Simulation summary

[PBEsol] HfTiO4 in I-4m2, tetragonal, at a pressure of 12 GPa: lattice constant a = 3.838 Å, lattice constant c = 9.649 Å, density = 6.783 g/cm³, mean distance to the nearest neighbour = 1.943 Å, shortest distance from Ti to its first shell of neighbours = 1.931 Å, longest distance from Ti to its first shell of neighbours = 1.944 Å [expt.: HfTiO4 (Pbcn) at ambient pressure: density = 7.21 g/cm³]
[PBEsol] Bi4SeTe5, 2D sheet, uniaxially strained in-plane by +2.4%, normal to a shortest lattice vector: lattice constant a = 4.279 Å, lattice constant b = 7.631 Å, mean distance to the nearest neighbour = 3.062 Å, height between the outermost atoms = 7.423 Å, shortest distance from Te to its first shell of neighbours = 3.036 Å, longest distance from Te to its first shell of neighbours = 3.203 Å
[PBEsol] IrAg in Cmmm, orthorhombic: lattice constant a = 2.726 Å, lattice constant b = 4.669 Å, lattice constant c = 4.824 Å, density = 16.23 g/cm³, mean distance to the nearest neighbour = 2.703 Å
[PBE] HfZr2TiO8 in I-4, tetragonal: lattice constant a = 5.059 Å, lattice constant c = 10.54 Å, density = 6.611 g/cm³, mean distance to the nearest neighbour = 1.984 Å
[r2SCAN] V5B2Si in I4/mcm, tetragonal, (001)-plane biaxial strain: -2%: lattice constant a = 5.643 Å, lattice constant c = 10.83 Å, density = 5.863 g/cm³, mean distance to the nearest neighbour = 2.151 Å, shortest distance from V to its first shell of neighbours = 2.208 Å, longest distance from V to its first shell of neighbours = 2.708 Å [expt.: unstrained V5B2Si (T2, I4/mcm): a = 5.81, c = 10.79 Å (X-ray powder diffraction)]
[PBEsol] PdNi3 in R-3m, rhombohedral: lattice constant a = 2.566 Å, lattice constant c = 24.45 Å, density = 10.09 g/cm³, mean distance to the nearest neighbour = 2.463 Å
[PBE] SrBiFeMnO6 in R3, rhombohedral: lattice constant a = 5.561 Å, lattice constant c = 13.51 Å, density = 6.930 g/cm³, mean distance to the nearest neighbour = 2.050 Å, shortest distance from Mn to its first shell of neighbours = 1.917 Å, longest distance from Mn to its first shell of neighbours = 1.980 Å
[PBEsol] GeSe2, 2D sheet: lattice constant a = 3.561 Å, mean distance to the nearest neighbour = 2.551 Å, height between the outermost atoms = 3.022 Å
[r2SCAN] Ir2PtPdSi4 in Pm, monoclinic: lattice constant a = 5.466 Å, lattice constant b = 3.525 Å, lattice constant c = 6.068 Å, density = 11.34 g/cm³, mean distance to the nearest neighbour = 2.409 Å, β of the conventional cell = 90.16 °
[PBE] YAlTaNbO8 in P2, monoclinic, -1% strain applied along the [010] axis: lattice constant a = 4.846 Å, lattice constant b = 5.673 Å, lattice constant c = 5.112 Å, density = 6.119 g/cm³, mean distance to the nearest neighbour = 1.941 Å, shortest distance from Y to its first shell of neighbours = 2.169 Å
[PBE+D3(BJ)] GaAl2B3N6 in Cm, monoclinic: lattice constant a = 10.99 Å, lattice constant b = 2.707 Å, lattice constant c = 8.511 Å, density = 3.738 g/cm³, mean distance to the nearest neighbour = 1.610 Å, β of the conventional cell = 122.6 °
[PBEsol] ScBP2 in Amm2, orthorhombic, at a pressure of 8 GPa: lattice constant a = 16.73 Å, lattice constant b = 5.191 Å, lattice constant c = 5.202 Å, density = 3.461 g/cm³, mean distance to the nearest neighbour = 2.018 Å, shortest distance from B to its first shell of neighbours = 1.816 Å
[PBEsol] TiVCu3In3 in P4mm, tetragonal: lattice constant a = 4.244 Å, lattice constant c = 7.082 Å, density = 8.251 g/cm³, mean distance to the nearest neighbour = 2.631 Å
[PBE] Y5Co2Al2 in Pbam: lattice constant a = 7.081 Å, lattice constant b = 14.01 Å, lattice constant c = 4.137 Å
[r2SCAN] In2SeS in Pmn2_1, orthorhombic, (001)-plane biaxial strain: -0.8%: lattice constant a = 4.018 Å, lattice constant b = 4.771 Å, lattice constant c = 10.87 Å, density = 5.429 g/cm³, mean distance to the nearest neighbour = 2.569 Å, shortest distance from Se to its first shell of neighbours = 2.643 Å
[r2SCAN] Zn2SeTe in R3m, rhombohedral: lattice constant a = 4.171 Å, lattice constant c = 20.40 Å, density = 5.467 g/cm³, mean distance to the nearest neighbour = 2.504 Å, shortest distance from Se to its first shell of neighbours = 2.450 Å, longest distance from Se to its first shell of neighbours = 2.519 Å
[r2SCAN] MgZnO2 in R-3m, rhombohedral: lattice constant a = 2.997 Å, lattice constant c = 29.33 Å, density = 5.313 g/cm³, mean distance to the nearest neighbour = 2.111 Å, shortest distance from O to its first shell of neighbours = 2.097 Å, longest distance from O to its first shell of neighbours = 2.137 Å
[PBE] KBiZr2O6 in C2/m, monoclinic, (010)-plane biaxial strain: -0.75%: lattice constant a = 11.81 Å, lattice constant b = 5.825 Å, lattice constant c = 5.896 Å, density = 4.716 g/cm³, mean distance to the nearest neighbour = 2.103 Å, shortest distance from O to its first shell of neighbours = 1.898 Å
[PBEsol] Sr2TiNbO6 in P4/mmm, tetragonal, +2.4% strain applied along the [001] axis: lattice constant a = 3.945 Å, lattice constant c = 8.106 Å, density = 5.425 g/cm³, mean distance to the nearest neighbour = 2.134 Å, shortest distance from Nb to its first shell of neighbours = 1.972 Å, longest distance from Nb to its first shell of neighbours = 2.033 Å
[PBE] HfZr in P-6m2, hexagonal: lattice constant a = 3.215 Å, lattice constant c = 5.120 Å, density = 9.769 g/cm³, mean distance to the nearest neighbour = 3.162 Å
[PBE] Sc6AlInN8 in P2/m, monoclinic, -1% strain applied along the [010] axis: lattice constant a = 5.541 Å, lattice constant b = 3.158 Å, lattice constant c = 10.49 Å, density = 4.812 g/cm³, mean distance to the nearest neighbour = 2.214 Å, shortest distance from In to its first shell of neighbours = 2.280 Å
[r2SCAN] CsCu2Br3 in Cmcm, orthorhombic: lattice constant a = 9.674 Å, lattice constant b = 12.63 Å, lattice constant c = 5.771 Å, density = 4.708 g/cm³, mean distance to the nearest neighbour = 2.670 Å [expt.: a = 9.871, b = 12.348, c = 5.813 Å (diffraction, on the paper's own axes)]
[PBEsol] HgZnTe2 in R3m, +1% biaxial strain in the (0001) plane: lattice constant a = 4.492 Å, lattice constant c = 21.69 Å, density = 6.851 g/cm³, mean distance to the nearest neighbour = 2.688 Å, shortest distance from Hg to its first shell of neighbours = 2.794 Å, longest distance from Hg to its first shell of neighbours = 2.804 Å
[PBEsol] IrCu in P-6m2, hexagonal: lattice constant a = 2.655 Å, lattice constant c = 4.275 Å, density = 16.28 g/cm³, mean distance to the nearest neighbour = 2.630 Å, shortest distance from Cu to its first shell of neighbours = 2.630 Å, longest distance from Cu to its first shell of neighbours = 2.655 Å